With PBE, we obtain for the (11-20) surface of Si3Ge2Sn (P3m1) (8.1 Å film, hydrogen-capped) a computed Eg of 1.2 eV. With HSE06@PBE, we obtain for a (100) film of GaAlO3 (about 12 Å thick (on the ordered crystal's own axes), with In for the outermost Al) a computed Eg of 4.0 eV. With HSE06, we obtain for zinc-blende aluminum phosphide a computed Eg of 2.3 eV. Experimentally, it has a band gap of 2.52 eV (0 K, indirect). With LDA, we obtain for a (11-20) film of AlBN2 (about 7 Å thick ({110} on the underlying cubic axes), with As for the outermost Al) a computed Eg of 1.9 eV. With LDA, we obtain for ordered GaTe0.5Se0.5 (No. 156) a computed Eg of 0.2 eV. As measured, GaTe0.5Se0.5 (alloy, monoclinic, C2/m) has a band gap of 1.8 eV (nanostructure, photoluminescence). Calculations on the (001) rock-salt calcium oxide surface (No. 225) (thickness t = 9.6 Å) with PBEsol yield a computed Eg of 3.0 eV. Experiment gives bulk CaO (rock-salt, Fm-3m) a band gap of 7.09 eV. Calculations on the (010) Ge5Si surface (No. 44) (12.1-Å-thick slab passivated with hydrogen) with PBE yield a computed Eg of 0.7 eV. With HSE06, we obtain for the (010) KNa2Cl3 surface (No. 71) (thickness t = 11.8 Å) a computed Eg of 6.2 eV. With revPBE+D3(BJ), we obtain for the (010) surface of AlH3 (Pnnm) (11.0 Å film) a computed Eg of 3.1 eV. In experiments on bulk AlH3 (R-3c), the optical gap is 3.72 eV (powder, UV-vis diffuse reflectance absorption edge). Calculations on the (100) ordered Ga0.6Al0.4As surface (No. 44) (thickness t = 6.1 Å) with HSE06@PBE yield a computed Eg of 0.9 eV. Experiment gives Ga0.6Al0.4As (alloy, F-43m) a band gap of 1.92 eV (film, 296 K, band-edge photoluminescence peak energy, composition by AES). Calculations on the (110) YAl2N3 surface (No. 36) (thickness t = 5.0 Å) with PBE yield a computed Eg of 1.8 eV. With PBE0, we obtain for an isolated sheet of NiO8ICl (No. 146) (1-layer) a computed Eg of 4.6 eV. Calculations on Al2B2N3P (No. 8) with PBE+D3 yield a computed Eg of 0.0 eV. With HSE06@PBE, we obtain for the (001) θ-alumina surface (No. 12) (thickness t = 22.0 Å) a computed Eg of 4.6 eV. In experiments on bulk Al2O3 (θ, C2/m), the band gap is 7.4 eV. With LDA, we obtain for the (11-20) beta-sodium disulfide surface (thickness t = 9.0 Å) a computed Eg of 1.3 eV. Calculations on an isolated sheet of ordered Sn0.5Ge0.5SSe (No. 6) (number of layers: 3) with PBE0@PBE yield a computed Eg of 1.3 eV.